Calculated properties

We ran DFT (PBE) on brookite (titanium(IV) oxide) (uniaxially strained by -1.5% along [010]) and found that its lattice constant a is 5.208 Å, its b lattice parameter is 9.125 Å, its lattice parameter c is 5.532 Å, its crystal density is 4.035 g/cc, its mean NN distance is 1.886 Å and its shortest bond length from O to its first coordination sphere is 1.865 Å. Experimentally, TiO2 (oP24, Pbca) has a = 9.19 Å (on the paper's own axes). Experimentally, unstrained TiO2 (brookite, Pbca) has a density of 4170 kg/m³. We ran DFT (PBE) on GeSi2O6 (C2, #5) ((001)-plane biaxial strain: -1%) and found that its lattice constant a is 8.719 Å, its b lattice parameter is 4.955 Å, its lattice parameter c is 5.596 Å, its crystal density is 3.088 g/cc, its mean NN distance is 1.644 Å and its shortest bond length from Ge to its first coordination sphere is 1.751 Å. When MnCr2B2 (Pnnm, #58) is calculated with DFT (PBE), the lattice constant a is 6.874 Å, the b lattice parameter is 8.932 Å and the lattice parameter c is 2.872 Å. When YNaAsBr (R3m, #160) (at a pressure of 8 GPa) is calculated with DFT (LDA), the lattice constant a is 3.974 Å, the lattice parameter c is 18.89 Å, the crystal density is 5.145 g/cc, the mean NN distance is 2.719 Å, the shortest bond length from Na to its first coordination sphere is 2.731 Å and the longest Na bond length in the first coordination shell is 2.830 Å. When Sr2V3Ag2O10 (Fmm2) is calculated with PBE+U, the lattice constant a is 5.666 Å, the b lattice parameter is 27.48 Å and the lattice parameter c is 5.729 Å. When Ga5Te3S2 (I4/mmm, #139) (at a pressure of 2 GPa) is calculated with PBE+D3(BJ), the lattice constant a is 3.930 Å, the lattice parameter c is 27.87 Å, the crystal density is 6.136 g/cc, the mean NN distance is 2.632 Å, the shortest bond length from Te to its first coordination sphere is 2.779 Å and the longest Te bond length in the first coordination shell is 2.819 Å. When MoTaSe4 (P-6m2, #187) (uniaxially strained by -0.8% along [11-20]) is calculated with rev-vdW-DF2, the lattice constant a is 3.375 Å, the lattice parameter c is 12.99 Å, the crystal density is 7.726 g/cc, the mean NN distance is 2.566 Å, the shortest bond length from Se to its first coordination sphere is 2.547 Å and the longest Se bond length in the first coordination shell is 2.592 Å. When Pd3Ca2Ba2HgO8 (P4/mmm, #123) is calculated with DFT (PBEsol), the lattice constant a is 3.963 Å, the lattice parameter c is 16.02 Å, the crystal density is 6.617 g/cc and the mean NN distance is 2.158 Å. When NiCoRuSi6 (P3m1, #156) is calculated with DFT (PBE), the lattice constant a is 3.866 Å, the lattice parameter c is 9.626 Å, the crystal density is 5.160 g/cc, the mean NN distance is 2.343 Å, the shortest bond length from Si to its first coordination sphere is 2.287 Å and the longest Si bond length in the first coordination shell is 2.933 Å. We ran DFT (PBE) on NbNa3O8 (I-42m, #121) ((001)-plane biaxial strain: +2%) and found that its lattice constant a is 6.339 Å, its lattice parameter c is 7.946 Å, its crystal density is 3.015 g/cc, its mean NN distance is 1.779 Å, its shortest bond length from Na to its first coordination sphere is 2.437 Å and its longest Na bond length in the first coordination shell is 2.449 Å. When GaAlP2 (P3m1, #156) is calculated with DFT (PBE), the lattice constant a is 3.885 Å, the lattice parameter c is 12.78 Å, the crystal density is 3.156 g/cc and the mean NN distance is 2.382 Å. When antifluorite Rb2Se (Fm-3m) (at 1 GPa) is calculated with DFT (r2SCAN), the lattice constant a is 7.900 Å, the crystal density is 3.367 g/cc, the mean NN distance is 3.421 Å, the shortest bond length from Se to its first coordination sphere is 3.421 Å, the longest Se bond length in the first coordination shell is 3.421 Å and the (V − V0)/V0 is -5.570 %. Experimentally, Rb2Se (Fm-3m) at ambient pressure has a = 8.01 Å (quoted from the D'Ans-Lax handbook) and a density of 3.22 g/cm³. We ran DFT (PBEsol) on Mg6As3Bi (R-3m) (-0.75% biaxial strain in the (0001) plane) and found that its lattice constant a is 9.083 Å, its lattice parameter c is 10.39 Å, its crystal density is 3.890 g/cc, its mean NN distance is 2.672 Å, its shortest bond length from Bi to its first coordination sphere is 2.891 Å and its longest Bi bond length in the first coordination shell is 2.891 Å. We ran PBE+U on Rb2Bi2Fe2O7 (P-3m1) and found that its lattice constant a is 6.075 Å and its lattice parameter c is 8.713 Å. We ran DFT (PBE) on In5Ni2 (I4/mmm, #139) (at a pressure of 8 GPa) and found that its lattice constant a is 3.102 Å, its lattice parameter c is 26.89 Å, its crystal density is 8.874 g/cc, its mean NN distance is 2.805 Å and its average of the 13 shortest interatomic distances from the Ni site is 2.844 Å. We ran DFT (LDA) on SnZrPb2O6 (R3m, #160) and found that its lattice constant a is 5.775 Å, its lattice parameter c is 14.35 Å, its crystal density is 8.656 g/cc, its mean NN distance is 2.104 Å and its longest Pb bond length in the first coordination shell is 2.465 Å.